Simulation summary

## Li2PNO2 (Cmc21), Ge substituting for P, 1 in 6
GGA-PBEsol results
substitutional energy: 4.60 eV

## In2GaAlP4 (Cm), (010) surface, 4.0 Å film
r²SCAN results
ionization potential: 5.83 eV

## NbVC2 (R-3m, #166)
GGA-PBE results
ΔEf: -0.52 eV atom⁻¹

## AlB2-type MgB2 (P6/mmm), (11-20) surface, 6.2 Å film
GGA-PBE results
work function: 4.30 eV

## α-strontium disilicide, (001) slab, slab thickness = 8.2 Å
r²SCAN+D3(BJ) results
work function: 3.61 eV

## Ga2NbSc (P4/mmm, #123)
GGA-PBE results
average DOS within approximately ±0.2 eV of the Fermi level: 0.676 states/eV per atom
mean carrier speed at the Fermi energy: 2.977 10⁵ m/s

## NiO8ICl (R3), sheet, 1 layer
r²SCAN+rVV10 results
remark: doubtful
ionization potential: 8.62 eV

## gamma-CuTi, (110) slab, slab thickness = 4.4 Å
LDA results
remark: doubtful: it includes the strain energy of another functional's geometry
specific surface energy: 2.09 J/m^2

## InGaSc2O6 (Cm)
GGA-PBEsol results
average electron effective mass: 0.46 m_0

## PdCoAs (Pnma, #62)
PET-OMat-S (machine-learned potential) results
ΔEf: -0.31 eV atom⁻¹

## sinoite (disilicon dinitride oxide), F(O) defect, substitution level 1/6
LDA results
substitutional energy: 4.00 eV

## α-magnesium dihydride (P4_2/mnm, #136), (100) slab, slab thickness = 9.0 Å
GGA-PBE results
calculated smallest direct gap: 3.736 eV

## wurtzite boron monophosphide, (11-20) slab, slab thickness = 4.7 Å
LDA results
specific surface energy: 2.12 J/m^2

## Ca6SiCO2 (Fm-3m, #225)
HSEsol results
calculated energy gap: 0.59 eV

## BiNaAsBr (R3m, #160), 2D sheet, 2-layer slab
PBE+D3(BJ) results
remark: doubtful
work function: 3.39 eV

## Ge5C (P3m1, #156), H(i)^0 defect, 24-atom host supercell, C-rich regime
r²SCAN results
formation energy E_f: -0.35 eV

## Pd2SrGe2 (I4/mmm, #139), (100) slab, slab thickness = 8.7 Å
r²SCAN results
specific surface energy: 0.99 J/m^2

## InScY2N4 (R-3m, #166), (11-20) slab, slab thickness = 5.0 Å
GGA-PBE results
remark: doubtful: it includes the strain energy of another functional's geometry
specific surface energy: 2.18 J/m^2

## CuCo (P-6m2, #187), (11-20) slab, slab thickness = 3.7 Å
GGA-PBE results
average nearest-neighbor distance ⟨dNN⟩: 2.357 Å
z_max − z_min of the slab's atomic positions: 2.483 Å
closest atom–atom distance: 2.163 Å

## SiGe (C2/c), (001) surface, 13.9 Å film, hydrogen-capped
GGA-PBEsol results
centre-to-centre vertical distance between the film's highest and lowest atoms other than hydrogen: 12.45 Å
minimum interatomic distance excluding H atoms: 2.333 Å

## CsCl-type ruthenium monosilicide, (110) slab, slab thickness = 8.3 Å
PW91 results
work function: 4.77 eV

## Al2BAs3 (P3m1, #156), Va(Al)^0 defect (site 1 of 2), relative to the pure elements, supercell of 24 atoms
GGA-PBE results
remark: doubtful: it includes the strain energy of another functional's geometry
formation energy E_f: 2.27 eV

## CdI2-type hafnium(IV) selenide
HSE06@PBE results
calculated smallest direct gap: 2.243 eV
measured: smallest direct gap 2.02 eV (1T, reflectivity)

## Ga2SeS (C2/m, #12), 2D sheet, number of layers: 1
r²SCAN+D3(BJ) results
calculated energy gap: 2.69 eV

## Ge5Si (R3, #146), In(Si) defect (site 2 of 2), substitution level 1/4
r²SCAN results
calculated energy gap between occupied and unoccupied states: 0.000 eV

## ZrHf3Pb4O12 (I4mm, #107)
GGA-PBEsol results
volumetric mass density: 9.694 g/cm3
average nearest-neighbor distance ⟨dNN⟩: 2.130 Å
a-axis lattice constant: 8.206 Å
c-axis lattice parameter: 8.382 Å
mean nearest-neighbour (NN) distance of hafnium for a coordination number of 6: 2.074 Å
mean nearest-neighbour (NN) distance of zirconium for a coordination number of 6: 2.090 Å

## In4SbP3 (P-43m, #215), N(P) defect, substitution level 1/12
r²SCAN results
substitutional energy: 1.53 eV

## WMoN2 (P-6m2, #187), (11-20) slab, slab thickness = 4.3 Å
r²SCAN results
specific surface energy: 2.17 J/m^2

## SnPS3 (R-3, #148), 2D sheet, 2-layer slab
LDA results
ionization potential: 5.74 eV

## magnesium silicon nitride (P3m1, #156), (11-20) slab, slab thickness = 7.7 Å
PET-OMAD-S (machine-learned potential) results
specific surface energy: 1.01 J/m^2

## B33 ZrNi (Cmcm), (110) surface, 6.3 Å film
GGA-PBE results
work function: 2.98 eV

## ZrPtSe3Te (Cm), sheet, 1 layer
PBE+D3(BJ) results
cleavage energy Ecl: 0.45 J/m^2